[MACE-MPA-0 (machine-learned potential)] TaSbS5 (space group I4mm, #107): volume per atom = 35.5 A^3/atom
[SevenNet-l3i5 (machine-learned potential)] HfZr2GeO8 (space group P-4m2): volume per atom = 11.4 A^3/atom
[PW91] YP2 (space group P6/mmm, #191): average DOS within approximately ±0.2 eV of the Fermi level = 0.401 states/eV per atom, average Fermi velocity = 9.442 10⁵ m/s
[r2SCAN] ordered InSb0.5As0.5 (space group P-4m2, #115): volume per atom = 31.8 A^3/atom
[CHGNet 0.3.0 (machine-learned potential)] Cd3F2Br2Cl2 (space group Fmmm, #69), +0.5% uniaxial strain along [001]: total energy per atom referenced to zero strain = 0.089 meV per atom, applied uniaxial stress (σ > 0 for tension) = 0.178 GPa
[PBE] GeSnCl4, sheet: theoretical minimum direct band gap = 2.821 eV
[PET-OMAD-S+D3(BJ) (machine-learned potential)] ordered In0.5Ga0.5Se0.75Te0.25 (space group Cm, #8), +2% biaxial strain in the (100) plane: volume per atom = 27.0 A^3/atom
[PBE+D3(BJ)] KBr (space group Fm-3m, #225), on the lattice of KI: bulk modulus B_0 = 9 GPa; vs experiment: unstrained KBr (rocksalt, Fm-3m): bulk modulus = 14.8 GPa (293 K)
[PET-OMat-S (machine-learned potential)] zinc blende Sn0.5Ge0.5: Voigt–Reuss–Hill shear modulus = 27.00 GPa, Hill-averaged Young's modulus = 67.06 GPa, energy relative to the P3m1 phase = -36.77 meV per atom, isotropic Poisson ratio (VRH) = 0.242, empirical Vickers hardness estimate = 4.077 GPa, longitudinal sound speed in the polycrystalline material = 3.870 km s⁻¹
[PBE] ordered In0.5Ga0.5N (space group P4/mmm, #123): theoretical E_gap = 0.00 eV; vs experiment: In0.5Ga0.5N (alloy, wurtzite, P63mc): band gap = 1.75 eV (film, 295 K, optical absorption)
[HSE03] MgNiO2 (space group R-3m, #166): theoretical E_gap = 4.59 eV
[r2SCAN] alpha-Rh2O3, +1.6% biaxial strain in the (0001) plane, other dimensions held (remark: without LO-TO splitting): top zone-centre optical mode = 591 cm⁻¹